Calculated properties

At the vdW-DF-cx level, Ti3ReNi2 (P4/mmm, No. 123) (remark: without LO-TO splitting) shows an ω_max(Γ) of 306 cm-1. According to PET-OMat-S (machine-learned potential), VCo2Zn (P4/mmm, No. 123) (remark: without LO-TO splitting) has an ω_max(Γ) of 274 cm-1. At the PBEsol+DMFT level, VZrS3Te (P3m1, No. 156) shows a long-time d-shell moment in the paramagnet (maximum over sites) of 1.286 μB, a largest equal-time local magnetic moment of any d shell of 2.151 μB and a quasiparticle mass enhancement factor m*/m_b of 2.373. At the HISS level, CsK2TlCl4 (P2/m, No. 10) (+2.4% biaxial strain in the (001) plane, other dimensions held) shows a calculated E_g (direct) of 5.590 eV, an elastic strain energy of 4.356 meV per atom and an average in-plane stress (tensile positive) of 0.795 GPa. At the PET-OMAD-S (machine-learned potential) level, Hg6STe5 (C222, No. 21) shows a cell volume per atom of 32.9 Å3/atom. According to DFT-PBEsol, KNa2H3F6 (C2/m, No. 12) has a Hill shear modulus of 9.02 GPa, a Young's modulus (Voigt–Reuss–Hill average) of 24.50 GPa, a maximum phonon frequency at Γ (simulation cell) of 1649 cm-1, a ΔH_mix relative to KHF2 (R-3m) and NaHF2 (R-3m) of 5.817 meV per atom, a Poisson's ratio (Hill) of 0.358 and a polycrystalline P-wave velocity of 4.428 km s⁻¹. According to DFT (r2SCAN), Cu2NiAl3 (P4/mmm, No. 123) has a formation energy per atom of -0.38 eV/atom. According to optB88-vdW, La2Ni4ZnGe3 (P-4m2, No. 115) (remark: doubtful: it includes the strain energy of another functional's geometry) has a formation energy per atom of -0.65 eV/atom. At the PBEsol+SOC level, CoPtAl2 (P21) shows a D(E) averaged from about 0.4 eV below to about 0.4 eV above E_F of 0.644 states/eV per atom, a maximum local spin moment of 0.611 μB and a maximum absolute m_orb over all atomic sites of 0.032 μB. At the DFT (LDA) level, Mg2SiGeSe6 (R3, No. 146) shows a calculated E_g (direct) of 0.369 eV. According to DFT-PBEsol, La2OSeF2 (R-3m) (remark: without LO-TO splitting) has an ω_max(Γ) of 500 cm-1. At the r2SCANh level, Sr2LaFeO6 (Fm-3m, No. 225) (remark: not the ground state) shows a magnetic moment of 0.30 μB per atom. According to DFT (r2SCAN), ZrCoNiZn (F-43m, No. 216) (-0.5% uniaxial strain along [111]) has a lattice parameter a of 6.014 Å, a ρ_calc of 8.376 g/cc, a ⟨d_NN⟩ of 2.591 Å, a shortest Zn–neighbor distance in the first coordination shell of 2.588 Å, a first-shell Zn bond distance (max.) of 2.609 Å and an average lateral strain of 0.147 %. According to DFT (LDA), CsIn2 (Imma) has a formation energy per atom of -0.17 eV/atom. According to DFT (r2SCAN), HgMg2S2Se (R3m, No. 160) has a cell volume per atom of 24.9 Å3/atom. According to PET-OMat-S (machine-learned potential), Fe9Ge (C2/m, No. 12) (remark: without LO-TO splitting) has an ω_max(Γ) of 298 cm-1. According to rVV10, In4Pb3GeTe4 (Cm, No. 8) has a cell volume per atom of 37.9 Å3/atom. According to DFT-PBEsol, Ga2B4As3Sb3 (P3m1, No. 156) has a Debye temperature from elastic constants of 423.3 K. At the optB88-vdW level, fergusonite lanthanum orthoniobate (+2% biaxial strain in the (010) plane, other dimensions held) shows a calculated E_g (direct) of 3.781 eV. Experiment gives unstrained LaNbO4 (monoclinic fergusonite, C2/c) a band gap of 4.35 eV (powder, UV-vis diffuse reflectance). At the DD-r2SCANH level, ordered ZnSe0.125Te0.875 (P3m1, No. 156) shows a calculated E_g (direct) of 1.908 eV. According to PET-OMat-S (machine-learned potential), LaPt2Al (R-3m, No. 166) has a cell volume per atom of 21.2 Å3/atom. According to r2SCAN+D3(BJ), Hf2SnSe6 (R-3, No. 148) has a calculated band gap of 0.37 eV. According to DFT (r2SCAN), AgHg2GaTe4 (I-42m, No. 121) (+2.4% biaxial strain in the (001) plane, other dimensions held) (remark: without LO-TO splitting) has an ω_max(Γ) of 179 cm-1. According to MACE-MPA-0 (machine-learned potential), CuAuCdGeS3Te (P1, No. 1) (at 1 GPa) has a cell volume per atom of 23.5 Å3/atom.